{"compound": "Co3Ni (100)", "space_group": "Pmmn", "system": "6.0 Å thin film", "method": "r²SCAN", "net magnetic moment [μB per atom]": 1.54}
{"compound": "Nb4Pd3PtGe4", "space_group": "Pm", "method": "HSEsol", "volume [Å³ per atom]": 15.4}
{"compound": "InGa3P2As2", "space_group": "R3m", "system": "neutral interstitial arsenic, periodic cell with 48 atoms", "method": "r²SCAN", "theoretical gap between filled and empty levels [eV]": 0.000}
{"compound": "RuAl12 (001)", "space_group": "Im-3", "system": "11.2 Å thin film", "method": "r²SCAN+rVV10", "density of states within about 0.2 eV of the Fermi level [states/eV per atom]": 0.334}
{"compound": "RbKMnF6", "space_group": "F-43m", "system": "(110) surface, 8.8 Å film", "method": "GGA-PBEsol", "electron affinity [eV]": 4.83}
{"compound": "alpha-Ti3AlC2", "system": "substitutional boron on the carbon site, 1-in-16 replacement", "method": "GGA-PBEsol", "density of states within about 0.4 eV of the Fermi level [states/eV per atom]": 0.336}
{"compound": "MgZn3O4", "system": "(100) thin film, ~11 Å thick, outermost Zn replaced by Cd", "method": "GGA-PBEsol", "electron affinity [eV]": 3.22}
{"compound": "Ag2ZnSiTe4", "space_group": "I-4", "method": "LMBJ", "theoretical widest gap near the Fermi level [eV]": 1.388, "theoretical gap between filled and empty levels [eV]": 1.388}
{"compound": "ZnO", "space_group": "I4cm", "method": "r²SCAN", "lattice constant a [Å]": 6.388, "lattice constant c [Å]": 5.189}
{"compound": "BaLa8Ir4", "space_group": "P-1", "system": "neutral interstitial nitrogen atom, periodic cell with 26 atoms", "method": "HISS", "density of states within about 0.4 eV of the Fermi level [states/eV per atom]": 0.610}
{"compound": "TiMoTe4", "space_group": "P-3m1", "system": "substitutional bismuth on the tellurium site (site 1 of 4), 1-in-24 replacement", "method": "r²SCAN+rVV10", "density of states within about 0.4 eV of the Fermi level [states/eV per atom]": 0.381}
{"compound": "BaPd2Al3", "space_group": "P6/mmm", "system": "substitutional copper on the palladium site, 1-in-12 replacement", "method": "r²SCAN+rVV10", "density of states within about 0.4 eV of the Fermi level [states/eV per atom]": 0.571}
{"compound": "Pd6SiSb2", "space_group": "P-62m", "method": "MVS", "density of states within about 0.2 eV of the Fermi level [states/eV per atom]": 0.398}
{"compound": "Ta3Mo2Rh", "space_group": "Cmmm", "method": "GGA-PBEsol", "volume [Å³ per atom]": 16.1}
{"compound": "Sc3Zn8Al", "space_group": "R3m", "system": "substitutional silicon on the aluminum site, 1-in-4 replacement", "method": "HSE", "density of states within about 0.4 eV of the Fermi level [states/eV per atom]": 0.446}
{"compound": "Nb4AlC3 MAX phase", "system": "substitutional silicon on the carbon site (site 1 of 2), doped with 4.17% silicon", "method": "r²SCAN", "density of states within about 0.4 eV of the Fermi level [states/eV per atom]": 0.315}
{"compound": "Sc6GeAs2Te3", "space_group": "P-1", "system": "neutral vacant scandium site (next to 3 As and 3 Te), 36-atom supercell, referenced to the pure elements", "method": "r²SCAN", "formation energy [eV]": 2.25}
{"compound": "La2FeAlO6", "space_group": "R-3", "system": "neutral vacant oxygen site, periodic cell with 40 atoms", "method": "GGA-PBEsol", "remark": "not the ground state", "net spin moment of the cell [μB]": 18, "largest spin moment on one atom [μB]": 3.739}
{"compound": "SrCaSn (110)", "space_group": "F-43m", "system": "13.6 Å thin film", "method": "PET-OMAD-S (machine-learned potential)", "surface energy [J/m²]": 0.55}
{"compound": "VRh6Ga", "space_group": "P4/mmm", "system": "neutral vacant rhodium site (next to 8 Rh and 4 V), 32-atom supercell, referenced to the pure elements", "method": "r²SCAN+SOC", "formation energy [eV]": 2.33}
{"compound": "Pr2Pt2In (100)", "space_group": "P4/mbm", "system": "7.7 Å thin film", "method": "GGA-PBEsol", "theoretical band gap [eV]": 0.00}
{"compound": "IrGa4Al", "space_group": "I4/mcm", "method": "GGA-PBEsol", "elastic constant C33 [GPa]": 237.2, "elastic constant C44 [GPa]": 15.89, "Poisson's ratio (Hill average)": 0.363}
{"compound": "GaAl3As4", "space_group": "I-42m", "system": "neutral gallium-on-aluminum antisite (site 2 of 2), 32-atom supercell, referenced to the pure elements", "method": "HSE", "remark": "doubtful: it includes the strain energy of another functional's geometry", "formation energy [eV]": 0.34}
{"compound": "NbCo3C4", "space_group": "Pm-3m", "method": "r²SCAN", "remark": "doubtful: the cell and its end members may not have kept one structure", "energy of mixing from NbC and CoC in the Fm-3m structure [meV/atom]": 114.1}
{"compound": "W5Ag3", "space_group": "Immm", "method": "GGA-PBEsol", "lowest optical phonon at the zone centre (negative if imaginary) [cm⁻¹]": 41.01}
{"compound": "Y3Co2", "space_group": "P-3m1", "method": "r²SCAN", "volume [Å³ per atom]": 21.7, "lab value": "Y3Co2 (Pnnm): volume = 22.86 Å³/atom (diffraction)"}
{"compound": "Pd5CuGa6", "space_group": "C2/m", "system": "neutral copper-on-palladium antisite (site 3 of 3), 36-atom supercell, referenced to the pure elements", "method": "WC", "remark": "doubtful: it includes the strain energy of another functional's geometry", "formation energy [eV]": 1.05}
{"compound": "K2TlSbCl6", "space_group": "R3", "system": "neutral vacant chlorine site (site 1 of 2), periodic cell with 30 atoms", "method": "r²SCAN", "net spin moment of the cell [μB]": 1, "largest spin moment on one atom [μB]": 0.390}
{"compound": "TaMnCo2", "space_group": "Fm-3m", "method": "MACE-MPA-0 (machine-learned potential)", "formation energy [eV per atom]": -0.17}
{"compound": "FeSi-type RuSi", "system": "substitutional chlorine on the ruthenium site, 1-in-16 replacement", "method": "r²SCAN", "lattice constant a [Å]": 4.724, "mean distance from the doped site to its 13 nearest neighbours [Å]": 2.814, "change in volume per atom [%]": 0.935}
{"compound": "TaMo15", "space_group": "Pm-3m", "system": "neutral vacant molybdenum site (site 2 of 4), periodic cell with 32 atoms", "method": "HSE", "density of states within about 0.4 eV of the Fermi level [states/eV per atom]": 0.471}
{"compound": "chalcopyrite AgAlSe2", "system": "substitutional carbon on the selenium site, 1-in-16 replacement", "method": "optB86b-vdW", "remark": "doubtful: it includes the strain energy of another functional's geometry", "substitution energy [eV]": 4.12}